InTe in R3m, No. 160, isolated sheet, 2L by LDA => calculated direct gap Eg,dir 0.922 eV; vs experimental value: InTe (P63/mmc): band gap = 2.1 eV (film, 1 layer, scanning tunnelling spectroscopy)
ZnCd4Te5 in Imm2, No. 44 by PBE0@PBE => calculated direct gap Eg,dir 1.957 eV; vs experimental value: Cd0.8Zn0.2Te (alloy, F-43m): optical gap = 1.57 eV (300 K, transmission cut-on energy, optical transmission)